Computed values

## RuCo2Cu (Cm, monoclinic), -1.5% biaxial strain in the (100) plane
PBE results
remark: doubtful
net magnetic moment μ: 0.9 μB per atom

## wurtzite GaP (P63mc, hexagonal)
r2SCAN+D3(BJ) results
calculated band gap: 1.7 eV
experiment: GaP (wurtzite, P63mc): band gap 2.13 eV (nanostructure, 4 K)

## thorianite (ThO2), -1% biaxial strain in the (001) plane
PBEsol results
remark: doubtful
directional harmonic mean hole mass ⟨1/m_h*⟩⁻¹: 1.176 m_0

## GeHf5N8 (Pm, monoclinic)
MACE-MPA-0 (machine-learned potential) results
Voigt–Reuss–Hill shear modulus: 42.76 GPa
Hill Young's modulus E_H: 111.8 GPa
isotropic Poisson ratio (VRH): 0.308
polycrystalline longitudinal sound velocity: 4.291 km/s
transverse wave speed c_T in a polycrystalline solid: 2.261 km/s
θ_D from the mean sound velocity: 303.4 K

## rhombohedral FeF3 (R-3c, rhombohedral), -1.5% biaxial strain in the (0001) plane
HSE03 results
maximum local spin moment: 4.130 μ_B
experiment: unstrained FeF3 (rhombohedral, R-3c): ordered moment 4.45 μB (for Fe, neutron diffraction)

## WZ InAs
r2SCAN results
B_0: 57 GPa
experiment: InAs (zincblende, F-43m): bulk modulus 60 GPa

## Bi2S3, freestanding sheet, +2% biaxial strain in its plane
r2SCAN results
remark: without LO-TO splitting
highest Γ-point phonon frequency: 295 cm⁻¹

## Ga4PN2Sb (I-42m)
PBE+D3(BJ) results
volume per atom: 17 A^3/atom

## Sc2ZnSnO6 (P-6m2), at 4 GPa
PBEsol results
lattice parameter along the a axis: 3.462 angstrom
lattice constant c: 11.27 angstrom
calculated density: 5.251 g/cm3
average distance from each atom to its closest neighbor: 1.995 angstrom
shortest Sc–X distance (X in the first shell): 2.054 angstrom
d_max from Sc to its first coordination shell: 2.054 angstrom

## Si2VMo2N5 (R3m, rhombohedral), +1.5% uniaxial strain along [0001]
PET-OMAD-S (machine-learned potential) results
volume per atom: 9 A^3/atom

## AuO2 (Fd-3m, cubic)
r2SCAN+rVV10 results
remark: doubtful
DOS within ~0.4 eV of E_F: 0.896 states/eV per atom

## LaScCu2O4 (C2/m)
PBE results
calculated E_g^dir: 2.432 eV

## PdNi (Pm-3m)
PBE results
remark: without LO-TO splitting
highest Γ-point phonon frequency: 208 cm⁻¹

## RbBe2BO3F2 (R32, rhombohedral)
PBEsol results
volume per atom: 13 A^3/atom
experiment: volume 12.53 Å³/atom (293 K, diffraction)

## K4SnS4 (P-43m, cubic)
PBE results
remark: doubtful
directional harmonic mean hole mass ⟨1/m_h*⟩⁻¹: 5.958 m_0

## Ba3Zr2SnO9 (P-3m1)
SevenNet-l3i5 (machine-learned potential) results
enthalpy of formation: -2.9 eV per atom

## SnGe3 (P3m1, trigonal)
LDA results
volume per atom: 25 A^3/atom

## TiPtSe4 (P-3m1, trigonal)
GFN1-xTB (tight binding) results
remark: doubtful: it relaxed to a cell whose proportions differ from the given one's by over 8%; without LO-TO splitting
highest Γ-point phonon frequency: 239 cm⁻¹

## Cs2Nb2I3Br3 (Amm2, orthorhombic), -0.5% biaxial strain in the (001) plane
HSE06@PBE results
calculated band gap: 1.4 eV

## NiCoPd (I4mm, tetragonal)
MACE-MPA-0 (machine-learned potential) results
volume per atom: 13 A^3/atom

## SnPtSe4, sheet, +2% biaxial strain in its plane
r2SCAN results
VBM depth below vacuum: 5.9 eV

## PtNi5 (C2/m, monoclinic)
PBE results
DOS(E_F): 1.651 states/eV per atom
spin polarisation in the vicinity of the Fermi level: -79.46 %
maximum local spin moment: 0.734 μ_B

## Bi2Sb2Se3Te3 (R3m, rhombohedral), -1% uniaxial strain along [11-20]
PBE+D3(BJ) results
strain energy per atom: 0.557 meV/atom
stress along the uniaxial loading direction (positive for tension): -0.594 GPa

## Ga6PNAs3Sb (Cm, monoclinic), -0.5% biaxial strain in the (010) plane
PBE results
DOS within ~0.4 eV of E_F: 0.087 states/eV per atom
strain energy per atom: 0.449 meV/atom
mean in-plane normal stress in the tension-positive convention: -0.705 GPa